Calculated properties

monoclinic wolframite ScNbO4, Ba atom occupying a Nb lattice site, site fraction 1/4 by HSE06 -> calculated max. energy gap near EF 2.433 eV, calculated occupied-unoccupied gap 0.675 eV, M_tot per cell 3 μB, highest spin moment of any atom 0.655 μB; vs expt.: undoped ScNbO4 (monoclinic wolframite-type, P2/c): band gap 4.8 eV (powder, UV-vis diffuse reflectance)
Cu2GeS3 in Cmc21, (100) surface, 11.0 Å film by HISS -> CBM depth below vacuum 3.71 eV
CaCu3 in R-3m, no. 166 by PET-MAD-S 1.6 (machine-learned potential) -> Hill shear modulus 31.55 GPa, modulus of elasticity (Hill average) 81.41 GPa, elastic modulus C11 153.9 GPa, elastic modulus C12 59.68 GPa, elastic modulus C13 22.49 GPa, elastic modulus C33 94.63 GPa
Cd5HgO6 in C2/m, no. 12, Ga atom occupying a Cd lattice site (site 2 of 3), site fraction 1/15 by HSE06 -> average DOS within approximately ±0.4 eV of the Fermi level 0.034 states/eV per atom
Sr2NbN3 (001) surface in C2/c, no. 15, 18.7 Å thick film by sX-LDA -> calculated energy gap 2.44 eV
FeSi2 in P4/mmm, (001) surface, 5.1 Å film by optB88-vdW (remark: doubtful: it includes the strain energy of another functional's geometry) -> surface energy per unit area 2.13 J m⁻²
TaNb2Co9 (0001) surface in R-3m, no. 166, 18.5 Å thick film by HSE06 (remark: doubtful: it includes the strain energy of another functional's geometry) -> surface energy per unit area -0.65 J m⁻²
GeS in P6_3mc, no. 186, two-dimensional (2D) nanosheet, 2 ML by rVV10 -> calculated smallest direct gap 1.675 eV; vs expt.: bulk GeS (Pnma): smallest direct gap 1.6 eV (single crystal, room-temperature absorption)
SiGe in Pmm2, P substituting for Si (site 3 of 5), 1 in 16 by HSE06 -> calculated max. energy gap near EF 0.984 eV, calculated occupied-unoccupied gap 0.000 eV; vs expt.: Si0.5Ge0.5 (alloy, amorphous): optical gap 1.45 eV (film, hydrogenated a-Si,Ge:H, about 50 at.% Ge, glow discharge, Tauc plot)
Nb3WS8 in Cm, no. 8, vanadium atom occupying a Nb lattice site (site 2 of 3), site fraction 1/9 by MS-PBEl -> average DOS within approximately ±0.4 eV of the Fermi level 0.424 states/eV per atom, spin polarisation in the vicinity of the Fermi level -4.12 %, highest spin moment of any atom 1.479 μB
LaVO4 in I41/a, (001) surface, 11.9 Å film by LDA (remark: doubtful: it includes the strain energy of another functional's geometry) -> surface energy per unit area 0.87 J m⁻²
Tl2TiCl2Br4 (110) surface in C2/m, no. 12, 11.5 Å thick film by HSE06 -> calculated energy gap 2.80 eV
IrCo2NiGa4 (11-20) surface in R-3m, no. 166, 4.1 Å thick film by PBEsol+DMFT -> highest long-lived on-site d-electron moment in the paramagnetic (PM) phase 0.847 μB, max. d-shell μ_inst 1.561 μB, quasiparticle mass enhancement 1/Z 2.097
Pb2Sn2S3Se in P4mm, no. 99 by HISS (remark: doubtful: the cells may differ in a second way, such as a distortion that only some of them made, so their differences needn't come from the stated change) -> calculated max. energy gap near EF 0.297 eV
ordered Ge0.25Si0.75 in Pmm2, no. 25, neutral antisite Ge on the Si sublattice (next to 1 Ge and 3 Si), germanium-rich, 32 atoms/cell by optB86b-vdW (remark: doubtful: it includes the strain energy of another functional's geometry) -> ΔEf 0.11 eV
MnBr2 in P63mc, sheet, 1 layer by HSE06 -> calculated energy gap 3.94 eV; vs expt.: MnBr2 (P-3m1): band gap 5.1 eV (film, 2 layers, 1.7 K, scanning tunnelling spectroscopy)